DFT results

We ran r2SCAN on Ce1 Ni2 Sn2 (I4/mmm) and found that its atomic volume is 20.4 A^3/atom. Measurements on it find a volume of 19.95 Å³/atom (diffraction). When Ba3 Bi2 Mg2 Sb2 (C2/m) is calculated with r2SCAN+rVV10, the dNN(Sb–Sb) is 2.85 Å, the minimum magnesium–bismuth bond distance d_min is 2.93 Å and the minimum barium–bismuth bond distance d_min is 3.51 Å. We ran r2SCAN on TaFe4Rh (F-43m) and found that its theoretical fundamental gap including spin–orbit effects is 0.00 eV. We ran r2SCAN on Zr2AuZn2 (P4/mbm) and found that its ρλ product along the least favorable axis is 34.3 ×10⁻¹⁶ Ω m². When ZnSn4Sb5 (R3m) is calculated with r2SCAN+rVV10, the real part of the dielectric function at 633 nm is 8.0 and the imaginary relative permittivity (2nk) at 633 nm is 8.7. We ran r2SCAN on BaCa6V4O17 (R-3m) and found that its mean Bader basin volume V_Bader of Ba is 25.5 Å³, its mean Bader basin volume V_Bader of Ca is 11.9 Å³, its mean Bader basin volume V_Bader of V is 7.4 Å³ and its mean Bader basin volume V_Bader of O is 15.9 Å³. When Rb3CeU2Se6 (C2/m) is calculated with r2SCAN+rVV10, the magnetic moment at the Ce site is 1.09 Bohr magnetons and the magnetic moment at the U site is 2.67 Bohr magnetons. When Ba2 Hg1 O3 (R-3m) is calculated with r2SCAN, the principal EFG component Vzz at the Ba site is 5.78 ×10²¹ V/m², the Ba quadrupolar asymmetry parameter ηQ is 0.00, the Ba quadrupolar coupling magnitude is 33.0 MHz and the highest pure quadrupole resonance frequency of barium is 16.5 MHz. When In3 Sc2 Se6 Y1 (C2/m) is calculated with r2SCAN+rVV10, the stiffness coefficient c46 is 11.2 GPa. When In3Sn2Bi (P21/m) is calculated with r2SCAN, the atomic volume is 28.1 A^3/atom. We ran r2SCAN on CeRhGe3 (I4mm) and found that its principal EFG component Vzz at the Rh site is -3.52 ×10²¹ V/m² and its Rh quadrupolar asymmetry parameter ηQ is 0.00. When LiTl2AgSe2 (Ibam) is calculated with r2SCAN+rVV10 shifted to the HSE06 gap, the na(589 nm) is 4.46, the n (E ∥ b, λ = 589 nm) is 4.08 and the refractive index at 589 nm for light polarized along c is 4.18. We ran r2SCAN on hexagonal YbCu5 and found that its absorptive part of the interband relative permittivity at 3 eV is 7.2 and its absorptive part of the interband relative permittivity at 5 eV is 5.2. When Ca3 P4 Si2 (P2_1/c) is calculated with r2SCAN, the m*h,b is 0.57 m_e, the effective hole mass along a direction tilted 23° from the normal to the b–c plane is 0.69 m_e and the hole mass 23° off the c-axis is 1.3 m_e. When C3 Co1 N3 Sr3 (P6_3/m) is calculated with r2SCAN, the atomic volume is 17.6 A^3/atom. We ran r2SCAN on Ga4 Pd3 Pt1 Sr2 (P-4m2) (remark: metallic, and in good metals electrons carry most of the heat) and found that its B/G is 5.39, its speed of longitudinal sound waves is 3.73 km s⁻¹, its transverse wave speed cT is 1.44 km s⁻¹, its mean sound velocity vm is 1.63 km s⁻¹, its characteristic Debye temperature Θ is 179 K and its theoretical minimum κL is 0.50 W/m·K. We ran r2SCAN+rVV10 on In2 S5 Sn2 (C2/m) and found that its E(VB) − E(VB−1) is 1.59 eV. We ran r2SCAN on As3 In3 La10 (P-62m) and found that its electronic density of states at the Fermi level N(EF) is 0.75 per eV per atom. When Ca1 Nb2 Rh3 (P4/mmm) is calculated with r2SCAN, the bulk elastic modulus is 100 GPa. We ran r2SCAN+rVV10 shifted to the HSE06 gap on Ca1 Cl3 Tl1 (Cmcm) and found that its refractive index n (λ → ∞) is 1.87, its high-frequency dielectric constant is 3.51, its refractive index at a wavelength of 589 nm is 1.91, its birefringence in the long-wavelength limit is 0.008, its birefringence Δn at 589 nm is 0.010 and its Vd is 30. We ran r2SCAN on Ag1 Ca2 In3 (Pmm2) and found that its L* (CIELAB colour) is 81, its CIELAB a* (+ red, − green) is 4, its b* coordinate in CIELAB colour space is 5 and its C* value in CIELAB color space is 6. We ran r2SCAN on B1 Mg1 Sc1 (R-3m) and found that its hyperbolic window width is 0.00 eV and its mean imaginary part of the interband dielectric function from 800 to 2500 nm is 26. When F6 Fr2 Ge1 (P-3m1) is calculated with r2SCAN, the E(VB) − E(VB−1) is 0.00 eV. When In2 Pd1 Pt8 (Immm) is calculated with r2SCAN, the volume-normalised absorption cross-section of a small spherical particle in water over 400–700 nm is 15 μm²/μm³ and the volume-normalised absorption cross-section of a small spherical particle in water over 700–1350 nm is 3.4 μm²/μm³. When La1 Mg2 Si2 (I4/mmm) is calculated with r2SCAN, the absorptive part of the interband relative permittivity at 3 eV is 15 and the absorptive part of the interband relative permittivity at 5 eV is 6.7. We ran HSE06 on H1 P1 S1 Se1 (P1) and found that its theoretical E_gap is 0.13 eV. We ran r2SCAN on C1 N1 Ti4 (P2_1/c) and found that its 3d-projected local density of states at the Fermi level per eV per titanium atom is 0.72, its 2p-projected local density of states at the Fermi level per eV per carbon atom is 0.056 and its 2p-projected local density of states at the Fermi level per eV per nitrogen atom is 0.042. When Ge1 Mn1 Sc1 (P4/nmm) is calculated with r2SCAN, the minimum manganese–germanium bond distance d_min is 2.61 Å and the minimum scandium–germanium bond distance d_min is 2.82 Å. When Ir1 Sc3 Te2 Zr3 (P-62m) is calculated with r2SCAN, the 3d-projected local density of states at the Fermi level per eV per scandium atom is 0.79, the 4d-projected local density of states at the Fermi level per eV per zirconium atom is 0.91, the 5d-projected local density of states at the Fermi level per eV per iridium atom is 0.25, the 5s-projected local density of states at the Fermi level per eV per tellurium atom is 0.004 and the 5p-projected local density of states at the Fermi level per eV per tellurium atom is 0.064. When Fe2 Ge2 La1 (I4/mmm) is calculated with r2SCAN, the unscreened free-carrier plasma energy ħω_p is 3.63 eV, the minimum unscreened ħω_p over polarizations is 3.49 eV, the first (lowest) plasmon energy is 15.09 eV, the solar absorptivity of the opaque material is 49 %, the visible light transmission (VLT) through a 10 nm film is 31 % and the hyperbolic window width is 0.00 eV. When K3 Pa2 Te6 Tl1 (C2/m) is calculated with r2SCAN+rVV10, the E above hull is 30 meV atom⁻¹, the cohesive energy Ec is 3.93 eV per atom, the volumetric mass density is 5.69 g/cm³ and the spin-orbit-corrected formation energy per atom is -1.094 eV per atom. We ran r2SCAN on Bi1 Cs3 F8 (P6_3mc) and found that its E above hull is 0.0 meV atom⁻¹, its cohesive energy Ec is 3.58 eV per atom, its volumetric mass density is 5.06 g/cm³ and its spin-orbit-corrected formation energy per atom is -2.585 eV per atom.